Crystal, Symmetry, Case, Functional, Remark, Result, lab value
TiCd intermetallic, P4/nmm, "(1 0 0) facet, 10.0 Å thin film", DFT (PBEsol), -, E_surf 1.5 J m-2, -
LiFeP (lithium iron phosphide), P4/nmm, "(1 0 0) facet, 5.5 Å thin film", DFT (PBEsol), doubtful, density of states within about 0.2 eV of the Fermi energy 0.929 states/eV per atom, -
ZrPbS2F2, P4mm, "sheet, 1 layer thick", HSE06@PBE, doubtful, electron affinity (EA) 4.4 eV, -
B2 PdMn, Pm-3m, -, DFT (PBEsol), -, magnetization M 2.2 μ_B/atom, -
SrZrAg2Ga2, Imm2, "(100) surface, 4.3 Å film", r2SCAN meta-GGA, -, density of states within about 0.2 eV of the Fermi energy 0.905 states/eV per atom, -
cubic aluminium arsenide(1 1 0) slab, -, 6.1 Å thin film, HSE06@PBE, -, electron affinity (EA) 4.8 eV, "AlAs (zincblende, F-43m): electron affinity = 3.5 eV (298 K)"
SiSn, F-43m, -, RPBE, -, computed largest gap near EF 0.679 eV; computed energy gap between occupied and unoccupied states 0.679 eV, -
TiNiSi2, P4/mmm, -, DFT (PBEsol), -, elastic constant C33 281.7 GPa; elastic constant C44 54.08 GPa, -
rock-salt zinc monoxide, Fm-3m, -, MACE-MPA-0+D3(BJ) (machine-learned potential), -, formation energy per atom -1.5 eV atom⁻¹, "ZnO (wurtzite, P63mc): formation enthalpy = -348.5 kJ/mol (298 K)"
WGeSi, Cmmm, "neutral vacancy on the tungsten sublattice (V(W)) (next to 4 Ge and 6 Si), supercell size: 36 atoms, reference: pure elements", DFT (PBEsol), -, formation energy E_f 2.4 eV, -
Si3GeCSn, Cm, -, rev-vdW-DF2, doubtful: the cell and its end members may not have kept one structure, formation energy referenced to the Cm phases of Si3Ge2Sn and Si3C2Sn 60.36 meV per atom, -
WS2, P63/mmc, "sheet, 2 layers", r2SCAN meta-GGA, -, computed energy band gap 1.5 eV, "WS2 (monolayer, P63/mmc): band gap = 2.41 eV (monolayer, 20 K, reflectance contrast spectroscopy)"